First-principles data

* VSe2, nanosheet: hybrid DFT (HSE06) (remark: doubtful) largest spin moment on one atom 1.385 μB
* Zn2VP2O9 (space group I4cm): PBE+U largest spin moment on one atom 1.100 μB; vs experiment: ordered moment 0.66 μB (for V, 1.5 K, neutron powder diffraction)
* MoVS2Se2 (space group P3m1), +2.4% biaxial strain in the (0001) plane, other dimensions held: DFT (LDA) largest spin moment on one atom 0.815 μB
* RbZnVF6 (space group Imma): PBE+U largest spin moment on one atom 1.900 μB
* MnZn (space group Pm-3m): HSEsol largest spin moment on one atom 3.957 μB; vs experiment: Mn0.50Zn0.50 (alloy, β1, CsCl type, Pm-3m): ordered moment 3.4 μB (for Mn, canted, total Mn moment, neutron diffraction)
* Na3Li2FeF8 (space group R-3m): PBE+U largest spin moment on one atom 4.420 μB
* KCoO2 (space group Cmme), +2% equibiaxial strain in (001): DFT (LDA) largest spin moment on one atom 2.221 μB, energy relative to the unstrained cell 6.918 meV/atom, mean in-plane stress, positive in tension 4.144 GPa
* La4Cr2Os4O19 (space group I222): PBE+U largest spin moment on one atom 2.830 μB
* V2CrB2 (space group P4/mbm): DFT (PBE) largest spin moment on one atom 0.000 μB
* CoCl2 (space group C2/m): r²SCAN0 (remark: not the ground state) largest spin moment on one atom 2.724 μB; vs experiment: CoCl2 (rhombohedral, R-3m): ordered moment 3.1 μB (for Co, neutron diffraction)
* Na2MnO3 (space group C2/m): DFT (r2SCAN) (remark: not the ground state) largest spin moment on one atom 2.890 μB
* Cs3LuV2O8 (space group P-3m1): PBE+U largest spin moment on one atom 0.000 μB